| crystal | symmetry | system | expt. | functional | remark | result |
|---|---|---|---|---|---|---|
| monoclinic In2ZnSiN4 | Pm | - | - | r²SCAN | - | mean distance d_avg of the 4 nearest atoms from the Si site 1.811 Å |
| tetragonal ScCoFeGe2 | I-4m2 | - | - | r²SCAN | - | heat of formation -0.33 eV/atom |
| orthorhombic CsSnH | Ama2 | - | - | BLYP | - | heat of formation -0.34 eV/atom |
| tetragonal Ag2HgGeTe4 | I-42m | - | - | r²SCAN | - | volume 32.3 Å3/atom |
| hexagonal ScAgGa | P-6m2 | under uniaxial strain of -0.75% in the [1-100] direction | - | PET-MAD-S 1.6 (machine-learned potential) | - | strain energy per atom 0.456 meV/atom; uniaxial stress σ (positive in tension) -1.097 GPa |
| orthorhombic SrCuO2 | - | - | highest zone-centre phonon = 580 cm⁻¹ (single crystal, polarized far-infrared reflectivity fit) | PET-OMat-S (machine-learned potential) | without LO-TO splitting | ω_max(Γ) 554 cm-1 |
| orthorhombic H2HgNCl | Pmma | - | - | rVV10 | - | volume 15.4 Å3/atom |
| orthorhombic ordered In0.25Ga0.75As | Pmm2 | +1% equibiaxial strain in (010) | - | r²SCAN | without LO-TO splitting | ω_max(Γ) 260 cm-1 |
| MgYAu2 | P63/mmc | - | - | GGA-PBEsol | - | volume 20.6 Å3/atom |
| tetragonal Y2PdAg | P4/mmm | - | - | OFR2 | - | average Fermi velocity 5.811 10⁵ m/s |
| monoclinic Mg3Zr2TiN6 | C2/m | - | - | HSE | - | calculated band gap 1.78 eV |
| tetragonal ZrAgAu | I4mm | - | - | PET-OMat-S (machine-learned potential) | without LO-TO splitting | ω_max(Γ) 184 cm-1 |
| C40 VSi2 | P6422 | - | band gap = 0 eV (a metal, no gap) | HISS | - | calculated band gap 0.00 eV |
| monoclinic LuAlBr4Cl2 | C2 | - | - | r²SCAN+D3(BJ) | - | volume 28.4 Å3/atom |
| tetragonal Ba4H4IBr3 | I4mm | - | - | GGA-PBEsol | - | volume 25.0 Å3/atom |
| cubic Ta2MnRu | Fm-3m | - | - | GGA-PBEsol | - | incompressibility 266 GPa |
| zincblende Si0.5Ge0.5 | - | at a pressure of 3 GPa | - | Tersoff (force field) | - | volume 20.6 Å3/atom |
| Sn2S2SeTe | P3m1 | - | - | r²SCAN+D3(BJ) | - | minimum optical phonon frequency ω_min at the Γ point (imaginary modes negative) 23.30 cm-1 |
| monoclinic PbAg2SiSTe3 | Cm | - | - | BEEF-vdW | - | heat of formation -0.21 eV/atom |
| beta-MoGe2 | - | - | - | SevenNet-0 (machine-learned potential) | - | minimum optical phonon frequency ω_min at the Γ point (imaginary modes negative) 76.86 cm-1 |
| NaLaAuP | F-43m | - | - | WC | - | hole effective mass (harmonic mean over directions) 0.588 m₀ |
| K2NiF4-type Rb2MgF4 | I4/mmm | - | - | HSE | - | minimum optical phonon frequency ω_min at the Γ point (imaginary modes negative) 79.80 cm-1 |
| tetragonal Zr2Rh2AsP | P-4m2 | - | - | LDA | - | orientationally averaged electronic relative permittivity ε_r,∞ 16.66; polarization-averaged long-wavelength refractive index 4.082 |
| trigonal TiMnTe4 | P-3m1 | +0.75% shear, axes [11-20] and [0001] | - | HSE | - | net spin moment 0.52 μ_B/atom |
| hexagonal CrP2 | P-6m2 | - | - | GGA-PBEsol | - | minimum optical phonon frequency ω_min at the Γ point (imaginary modes negative) 301.8 cm-1 |
| LiCo2GaSe4 | I-42m | - | - | PBEsol+DMFT | - | largest persistent d-electron local moment in the paramagnet 2.858 μB; instantaneous d-shell moment (maximum over sites) 2.889 μB |
| rhombohedral BaRhCu2 | R-3m | - | - | GGA-PBEsol | - | ρ × λ (directional average) 15.72 10⁻¹⁶ Ω m²; ρ_0λ within the basal plane 11.79 10⁻¹⁶ Ω m²; product of resistivity and electron mean free path along the c direction 46.97 10⁻¹⁶ Ω m²; Poisson's ratio (Voigt–Reuss–Hill average) 0.343 |
| tetragonal MgCdHg2Se4 | I-42m | under uniaxial strain of +0.8% in the [100] direction | - | MS-B86bl | - | calculated band gap 0.48 eV |
| monoclinic Ba2MgCdZn2Se6 | C2/m | - | - | r²SCAN | - | lattice parameter a 14.05 Å; unit-cell parameter b 4.154 Å; unit-cell edge length c 10.69 Å; density 5.412 g/cm³; average nearest-neighbor distance ⟨d_NN⟩ 2.654 Å; conventional unit cell angle β 91.86 ° |
| orthorhombic Li2PtS2 | Cmc21 | - | - | TASK | - | hole effective mass (harmonic mean over directions) 1.062 m₀ |
| tetragonal Y2ScInN4 | P4/mmm | (001) biaxial strain, ε_∥ = +3%, ε_⊥ = 0 | - | vdW-DF3-opt1 | - | minimum optical phonon frequency ω_min at the Γ point (imaginary modes negative) -224.0 cm-1 |
| trigonal ordered In0.5Al0.5N | P3m1 | under uniaxial strain of -0.75% in the [0001] direction | In0.5Al0.5N (alloy, wurtzite, P63mc): optical gap = 2.56 eV (film, sputtered on sapphire, degenerate n-type 10^20-10^21 cm-3, Burstein-Moss shifted) | DSH | - | calculated lowest direct band-gap energy E_dir 2.004 eV |